First-principles data

r2SCAN+D3(BJ) gives orthorhombic CaGeO$_3$ perovskite (uniaxial [001] strain of +1%, laterally clamped) (remark: without LO-TO splitting) a highest-frequency Γ mode without LO–TO splitting of 795 1/cm.
DFT-r2SCAN gives NaSr2AcTe2Se2 (P2/m) (+3% uniaxial strain along [010]) (remark: without LO-TO splitting) a highest-frequency Γ mode without LO–TO splitting of 168 1/cm.
DFT-PBEsol predicts that Y2N (R-3m) (on the lattice of In2N) (remark: without LO-TO splitting) has a highest-frequency Γ mode without LO–TO splitting of 459 1/cm.
DFT-PBEsol gives monoclinic calcium lanthanum silver selenide (CaLaAgSe$_3$) (P2$_1$/m) (remark: without LO-TO splitting) a highest-frequency Γ mode without LO–TO splitting of 215 1/cm.
DFT-r2SCAN gives orthorhombic intermetallic NiGa (Cmcm) (fixed NbGa cell) (remark: without LO-TO splitting) a highest-frequency Γ mode without LO–TO splitting of 176 1/cm.
In experiments on unstrained Li2O (antifluorite, Fm-3m), the highest zone-centre phonon is 520 cm⁻¹ (powder, Raman spectroscopy). DFT-PBEsol predicts that tetragonal lithium oxide (Li$_2$O) (P4$_2$/mnm) (uniaxial [100] strain of -1.5%) (remark: without LO-TO splitting) has a highest-frequency Γ mode without LO–TO splitting of 697 1/cm.
SevenNet-l3i5 (machine-learned potential) gives CsRbPdF4 (Pmmm) (remark: without LO-TO splitting) a highest-frequency Γ mode without LO–TO splitting of 510 1/cm.
PET-OMAD-S (machine-learned potential) predicts that CsNaS (P-6m2) (remark: without LO-TO splitting) has a highest-frequency Γ mode without LO–TO splitting of 243 1/cm.